According to r²SCAN, HfS₂ (Fd3̄m, cubic) has a theoretical band gap of 0.95 eV. As measured, HfS2 (CdI2-type layered hexagonal, P-3m1) has a band gap of 2.01 eV (single crystal, 300 K, optical absorption).